Calculated properties

* NiPS3 [C2/m], -1% biaxial strain in the (001) plane: r2SCAN+rVV10 mean atomic volume 18.1 A^3/atom
* antiperovskite Ca3SnO [Pm-3m]: PBE mean atomic volume 22.7 A^3/atom; vs observed: volume 22.59 Å³/atom (diffraction)
* Si2GeSn [P-6m2]: PBEsol mean atomic volume 23.9 A^3/atom
* 1T-FeI2, +2% uniaxial strain along [11-20]: r2SCAN+rVV10 mean atomic volume 31.4 A^3/atom
* NbTaN [P4/nmm]: PBEsol mean atomic volume 12.9 A^3/atom
* RuRhAl2 [P4/mmm], at 12 GPa: PBEsol mean atomic volume 12.5 A^3/atom
* W5Ti2 [Fmmm], -1% uniaxial strain along [100]: PBEsol mean atomic volume 15.6 A^3/atom
* Fe2Sc3Si3 [Cmcm]: PET-OMat-S (machine-learned potential) mean atomic volume 15.8 A^3/atom
* spinel Al2ZnS4, +1.6% uniaxial strain along [110]: PBE mean atomic volume 18.5 A^3/atom; vs observed: unstrained Al2ZnS4 (Fd-3m): volume 17.88 Å³/atom (diffraction)
* AgBSi [P63/mmc]: PBEsol mean atomic volume 13.8 A^3/atom
* Mo2WNi [Cmm2]: PBE mean atomic volume 14.7 A^3/atom
* Ti [Im-3m], at 20 GPa: EAM (force field) mean atomic volume 15.2 A^3/atom; vs observed: Ti (Im-3m) at ambient pressure: volume 17.68 Å³/atom (298 K, diffraction)
* ZrWS2Te2 [P-6m2]: rVV10 mean atomic volume 23.5 A^3/atom
* NiPd3Co2Fe2 [P2/m], +0.8% biaxial strain in the (001) plane: PBE mean atomic volume 13.2 A^3/atom
* Hg5S3SeTe [R3m]: CHGNet 0.3.0 (machine-learned potential) mean atomic volume 29.3 A^3/atom
* RhNiAl2 [P4/mmm], at 3 GPa: MACE-MPA-0 (machine-learned potential) mean atomic volume 12.6 A^3/atom
* GeSO3 [P21/m]: r²SCAN mean atomic volume 15.9 A^3/atom
* ScGaO3 [R-3]: MACE-MPA-0 (machine-learned potential) mean atomic volume 11.0 A^3/atom
* zinc-blende VN: MS2 mean atomic volume 10.8 A^3/atom; vs observed: VN (Fm-3m): volume 8.77 Å³/atom (diffraction)
* CuVO2 [P63/mmc], at 3 GPa: PET-OMat-S (machine-learned potential) mean atomic volume 11.6 A^3/atom
* B4N3P [Cm], -1.5% biaxial strain in the (001) plane: PET-OMat-S (machine-learned potential) mean atomic volume 7.2 A^3/atom
* TiSe [P63/mmc], -1.2% biaxial strain in the (0001) plane: PBEsol mean atomic volume 16.2 A^3/atom; vs observed: unstrained TiSe (P63/mmc): volume 17.06 Å³/atom (diffraction)
* hcp Zr: RPBE mean atomic volume 24.0 A^3/atom; vs observed: volume 23.28 Å³/atom (diffraction)
* AlGaIn2O6 [P-6m2]: PW91 mean atomic volume 11.8 A^3/atom